{"formula": "C24H28N2O4", "sg": "C2/c", "case": "at 3 GPa", "xc": "HSE06+D3(BJ)", "calculated lowest direct bandgap [eV]": 2.065, "hole conductivity effective mass (directional harmonic mean) [m₀]": 1.912}
{"formula": "Bi2Au2Sn", "sg": "P3m1", "xc": "DFT (LDA)", "density of states within about 0.2 eV of the Fermi energy [states/eV per atom]": 0.561}
{"formula": "SrSn2Te3", "sg": "P-3m1", "xc": "OFR2", "hole conductivity effective mass (directional harmonic mean) [m₀]": 0.167}
{"formula": "NbN", "sg": "Fm-3m", "case": "on the lattice of HfN", "xc": "hybrid DFT (HSE06)", "ν_VRH": 0.293, "longitudinal sound speed in the polycrystalline material [km/s]": 6.888, "transverse acoustic velocity vT in polycrystalline form [km/s]": 3.724, "Debye temperature from elastic constants [K]": 547.4, "measured": "unstrained NbN (Fm-3m): Poisson's ratio 0.26 (sound velocity), Debye temperature 363 K (calorimetric, heat capacity); unstrained NbN (hexagonal epsilon-NbN, P63/mmc): longitudinal speed of sound 8.77 km/s (ceramic, 300 K, ultrasonic interferometry), transverse speed of sound 4.91 km/s (ceramic, 300 K, ultrasonic interferometry)"}
{"formula": "NbPt", "sg": "Pmma", "xc": "DFT (r2SCAN)", "formation energy per atom [eV/atom]": -0.70}
{"formula": "Ca4MgTe4S", "sg": "Immm", "xc": "PET-MAD-S 1.6 (machine-learned potential)", "volume per atom [A^3/atom]": 29.5}
{"formula": "AlBiSe", "sg": "P21/m", "xc": "HSE06+D3", "volume per atom [A^3/atom]": 30.4}
{"formula": "lutetium sulfide (Lu2S3)", "sg": "R-3m", "case": "-1% biaxial strain in the (0001) plane", "xc": "MACE-MPA-0+D3(BJ) (machine-learned potential)", "ΔE vs. the undeformed cell [meV/atom]": 1.745, "average in-plane normal stress (+ tensile, − compressive) [GPa]": -1.186}
{"formula": "ScAl2GaN4", "sg": "Cmmm", "xc": "DFT (r2SCAN)", "calculated E_gap [eV]": 2.63}
{"formula": "C15 LaNi2", "sg": "Fd-3m", "xc": "optPBE-vdW", "volume per atom [A^3/atom]": 17.0, "measured": "volume 15.86 Å³/atom (diffraction)"}
{"formula": "MgLa2Zn3", "sg": "P4/mmm", "case": "+3% shear strain between [110] and [001]", "xc": "SCAN+rVV10", "density of states within about 0.2 eV of the Fermi energy [states/eV per atom]": 0.759}
{"formula": "Y2CrPt3Si4", "sg": "P-4m2", "xc": "DFT (PBEsol)", "K0 [GPa]": 161}
{"formula": "TiRh7", "sg": "Fm-3m", "case": "+1% biaxial strain in the (110) plane", "xc": "r2SCAN+SOC", "volume per atom [A^3/atom]": 14.0}
{"formula": "RuCoCuAl", "sg": "P4mm", "xc": "hybrid DFT (HSE06)", "remark": "doubtful: the cells may be in different spin or electronic states, so their differences needn't come from the stated change", "density of states within about 0.2 eV of the Fermi energy [states/eV per atom]": 0.366, "spin polarisation in the vicinity of the Fermi level [%]": -46.67, "max. atomic spin moment ms [μ_B]": 1.747}
{"formula": "Co2PtNi", "sg": "Pmmm", "xc": "DFT (PBEsol)", "K0 [GPa]": 243}
{"formula": "SrPd5", "sg": "F-43m", "xc": "WC", "density of states within about 0.2 eV of the Fermi energy [states/eV per atom]": 0.742}
{"formula": "SnW3Se8", "sg": "Imm2", "xc": "WC", "density of states within about 0.4 eV of the Fermi energy [states/eV per atom]": 0.226}
{"formula": "Y3ScGa2Se6", "sg": "Cm", "case": "+1.6% biaxial strain in the (100) plane", "xc": "PET-OMAD-S (machine-learned potential)", "ΔE vs. the undeformed cell [meV/atom]": 3.539, "average in-plane normal stress (+ tensile, − compressive) [GPa]": 1.489}
{"formula": "NbSn2Se4Te2", "sg": "P3m1", "xc": "DFT (LDA)", "remark": "doubtful: it includes the strain energy of another functional's geometry", "formation energy per atom [eV/atom]": -0.22}
{"formula": "HgMn6Se7", "sg": "I-4m2", "xc": "MACE-MPA-0 (machine-learned potential)", "elastic constant C44 [GPa]": 16.79, "ν_VRH": 0.356, "longitudinal sound speed in the polycrystalline material [km/s]": 3.488, "transverse acoustic velocity vT in polycrystalline form [km/s]": 1.647, "Debye temperature from elastic constants [K]": 183.3}
{"formula": "Fe2Ga2O5", "sg": "P-3m1", "case": "spins ferromagnetic", "xc": "r2SCAN+rVV10", "net spin moment [μB/atom]": 0.91}
{"formula": "Ba4Hg2AsP3", "sg": "P1", "case": "P1 order with 44% unlike pairs", "xc": "DFT (r2SCAN)", "me* [m₀]": 0.20}
{"formula": "In2MnZnF6", "sg": "Fm-3m", "xc": "MACE-MPA-0 (machine-learned potential)", "K0 [GPa]": 67}
{"formula": "GaAl4N2As3", "sg": "I-4m2", "case": "at 12 GPa", "xc": "DFT (r2SCAN)", "volume per atom [A^3/atom]": 15.3}